Experimentally, MnB2 (P6/mmm) has a volume of 7.93 Å³/atom (diffraction). According to PBEsol, AlB2-type manganese diboride has a volume of 7.4 Å³ per atom.

Measurements on unstrained C4Cl4S3 (P-1) find a volume of 21.18 Å³/atom (180 K, diffraction). At the HSE06+D3 level, C4Cl4S3 (space group P-1) (-0.75% biaxial strain parallel to (001)) shows a volume of 22.4 Å³ per atom.

According to SevenNet-l3i5 (machine-learned potential), Sc3Au2In (space group P4/mmm) has a volume of 21.0 Å³ per atom.

Experiment gives C38H22 (P21/c) at ambient pressure a volume of 10.64 Å³/atom (173 K, diffraction). According to rVV10, C38H22 (space group P2_1/c) (under 1 GPa pressure) has a volume of 9.6 Å³ per atom.

At the HSE06 level, Sr2Cu2O5 (space group Pbam) (-1% uniaxial strain along [001]) shows a volume of 12.3 Å³ per atom.

According to PBEsol, La2FeAlSe6 (space group Fm-3m) has a volume of 22.3 Å³ per atom.

According to PBEsol, Ru2Co4PtGeSi4 (space group I4mm) has a volume of 11.7 Å³ per atom.

According to r2SCAN, Fr4CaP2 (space group R-3m) has a volume of 53.5 Å³ per atom.